AsF5 (arsenic(V) fluoride) in #87 ((001)-plane biaxial strain: -0.5%) was studied in rev-vdW-DF2, where its computed lowest direct band-gap energy E_dir equals 3.516 eV.

ordered Mg0.2Zn0.8O in #119 (at p = 5 GPa) was studied in PBEsol, where its computed bandgap equals 1.05 eV. When Mg0.2Zn0.8O (wurtzite, P63mc) is measured, the band gap is 3.58 eV (film, 300 K, UV-Vis transmittance and reflectance).